First-principles data

compound  space group  case  functional  remark  result  experiment
monoclinic HfZrTi<sub>2</sub>S<sub>4</sub>Se<sub>4</sub>  C2/m, No. 12  -  HSE06+D3(BJ)  -  calculated minimum direct energy gap 0.299 eV  -
BI3  P63/m  at 8 GPa  N12-SX  -  calculated minimum direct energy gap 2.582 eV  -
rhombohedral C<sub>4</sub>Cl<sub>3</sub>CoO<sub>4</sub>Ge  R3, No. 146  -  TM  -  calculated minimum direct energy gap 3.151 eV  -
orthorhombic MgScNO  Pbcm, No. 57  -  DD-r2SCANH  -  calculated minimum direct energy gap 3.366 eV  -
tetragonal Rb<sub>2</sub>CaBr<sub>2</sub>I<sub>2</sub>  I4/mmm, No. 139  on the lattice of Rb2CaCl2I2  DD-r2SCANH  -  calculated minimum direct energy gap 6.575 eV  -
tetragonal Y<sub>3</sub>Ta<sub>2</sub>N<sub>5</sub>O<sub>2</sub>  I4/mmm, No. 139  at 5 GPa  HSE06  -  calculated minimum direct energy gap 1.368 eV  -
FrCu3S2  P-3m1  -  HSE06  -  calculated minimum direct energy gap 3.201 eV; harmonic average of the effective mass of holes over crystal directions 0.834 m0  -
monoclinic LiBi<sub>2</sub>NbSe<sub>6</sub>  C2/m, No. 12  -  GW (G₀W₀@r2SCAN)  doubtful  calculated minimum direct energy gap 0.831 eV  -
rhombohedral MgHgCd<sub>2</sub>Te<sub>4</sub>  R3m, No. 160  on the lattice of MgHgZn2Te4  PBE0  -  calculated minimum direct energy gap 2.050 eV  -
tetragonal Rb<sub>2</sub>CaMgSb<sub>2</sub>  P-4m2, No. 115  -  GW (G₀W₀@PBEsol)  -  calculated minimum direct energy gap 1.867 eV  -
hexagonal CdBrI  P6<sub>3</sub>mc, No. 186  at 4 GPa  HSE06+D3(BJ)  -  calculated minimum direct energy gap 3.160 eV  -
rhombohedral CsIF<sub>6</sub> (cesium hexafluoroiodate(V))  R-3, No. 148  -  HSE06  -  calculated minimum direct energy gap 5.437 eV; median optical excitation energy 10.26 eV  -
HfSSe  P2  -  HSE06+D3(BJ)  -  calculated minimum direct energy gap 2.788 eV  -
monoclinic Cu<sub>2</sub>CdPbS<sub>3</sub>Te  Cm, No. 8  -  HISS  doubtful  calculated minimum direct energy gap 0.641 eV  -
3R-molybdenum diselenide  R3m, No. 160  -  HSE12  -  calculated minimum direct energy gap 2.190 eV  MoSe2 (P63/mmc): smallest direct gap 1.42 eV (bulk)
trigonal BiSb<sub>5</sub>Te<sub>9</sub>  P3m1, No. 156  on the lattice of InSb5Te9  HSEsol  -  calculated minimum direct energy gap 0.376 eV  -
famatinite-type In<sub>3</sub>GaAs<sub>4</sub>  -  +3% uniaxial strain along [001], other dimensions held  CAM-B3LYP  -  calculated minimum direct energy gap 2.266 eV  unstrained In0.75Ga0.25As (alloy, F-43m): band gap 0.57 eV (12 K, band-to-band photoluminescence peak)
rhombohedral GeCl<sub>3</sub>  R-3, No. 148  at 3 GPa  LDA  -  calculated minimum direct energy gap 3.516 eV  -
trigonal CsAgGeF<sub>6</sub>  P312, No. 149  -  PBEsol+D3  -  calculated minimum direct energy gap 2.737 eV  -
rhombohedral CdPb<sub>2</sub>Br<sub>6</sub>  R-3m, No. 166  -  rev-vdW-DF2  -  calculated minimum direct energy gap 2.276 eV  -
CaSiF6  R-3, no. 148  uniaxially strained by -1% along [0001]  LDA  -  calculated minimum direct energy gap 7.241 eV  -
orthorhombic Ca<sub>3</sub>SiO  Imma, No. 74  +1% uniaxial strain along [010], other dimensions held  r2SCAN  -  calculated minimum direct energy gap 0.303 eV  unstrained Ca3SiO (Imma): band gap 0.87 eV (powder, diffuse reflectance)
wurtzite-stannite MgCu<sub>2</sub>SiSe<sub>4</sub>  -  +1.5% biaxial strain in the (010) plane  PBEsol  -  calculated minimum direct energy gap 0.780 eV  -
monoclinic AlSI  P2<sub>1</sub>/m, No. 11  -  DD-RSH-CAM  -  calculated minimum direct energy gap 3.140 eV  -